Calculated properties

LuYGe2 [No. 51], superlattice with a 1 + 1 repeat; WC (remark: doubtful: it includes the strain energy of another functional's geometry); enthalpy of formation: -0.90 eV/atom
AgCuAuS2 [No. 123], superlattice with a 1 + 1 repeat; MS0; enthalpy of formation: 0.05 eV/atom
ZnPdPtSc [No. 119]; RPA@r2SCAN; enthalpy of formation: -0.94 eV/atom
InScTeSe [No. 7], superlattice with a 2 + 2 repeat; PBEsol; enthalpy of formation: -1.00 eV/atom
PbSnPt10 [No. 47], superlattice with a 1 + 1 repeat; optB86b-vdW (remark: doubtful: it includes the strain energy of another functional's geometry); enthalpy of formation: -0.11 eV/atom
FeCu3Se2S2 [No. 111], superlattice with a 2 + 2 repeat; PBEsol; enthalpy of formation: -0.25 eV/atom
Ti2PdIrSiGe [Pm], 1 + 1 superlattice; r2SCAN; enthalpy of formation: -0.85 eV/atom
BaCoRhAs2 [I-4m2]; r2SCAN; enthalpy of formation: -0.77 eV/atom
Pt2Pd2SiGe [P4mm], 1 + 1 superlattice; PET-OMat-S (machine-learned potential); enthalpy of formation: -0.54 eV/atom
Ni2PdMoGe2 [No. 99]; r2SCAN; enthalpy of formation: -0.23 eV/atom
Zr2Ge [No. 140]; r2SCAN; enthalpy of formation: -0.82 eV/atom
Zr4In2AlGa [Cmmm], 2 + 2 superlattice; HSE06 (remark: doubtful: it includes the strain energy of another functional's geometry); enthalpy of formation: -0.45 eV/atom
AlNiTcTi [No. 216]; mBEEF (remark: doubtful: it includes the strain energy of another functional's geometry); enthalpy of formation: -0.66 eV/atom
Al4CuCoTi4 [No. 99], superlattice with a 2 + 2 repeat; optB88-vdW (remark: doubtful: it includes the strain energy of another functional's geometry); enthalpy of formation: -0.41 eV/atom
GaAu3Ca [No. 107]; OFR2 (remark: doubtful: it includes the strain energy of another functional's geometry); enthalpy of formation: -0.51 eV/atom
BiLi2Sr2SbTe6 [No. 6], superlattice with a 1 + 1 repeat; HSE06; enthalpy of formation: -0.96 eV/atom
TiCu5 [Cmmm]; PBEsol; enthalpy of formation: 0.01 eV/atom
Hf2Ru2SiGe [P-6m2], 2 + 2 superlattice; optB88-vdW; enthalpy of formation: -0.55 eV/atom
Ni2C [No. 194]; RPA@r2SCAN; enthalpy of formation: 0.35 eV/atom
Ta2LuYN4 [No. 164], superlattice with a 3 + 3 repeat; MACE-MPA-0 (machine-learned potential); enthalpy of formation: -1.57 eV/atom
Co4NbMn [No. 51], superlattice with a 2 + 2 repeat; MACE-MPA-0 (machine-learned potential); enthalpy of formation: -0.07 eV/atom
PdHf [No. 129]; r2SCAN; enthalpy of formation: -0.64 eV/atom [experimental value: PdHf (Cmcm): formation enthalpy -0.6986 eV/atom (high-temperature mixing calorimetry at 1400 K)]
Mn4TiZr [No. 216]; BLYP (remark: doubtful: it includes the strain energy of another functional's geometry); enthalpy of formation: -0.18 eV/atom
NbTaTe4 [No. 156], superlattice with a 4 + 4 repeat; HSE06+D3(BJ) (remark: doubtful: it includes the strain energy of another functional's geometry); enthalpy of formation: -0.46 eV/atom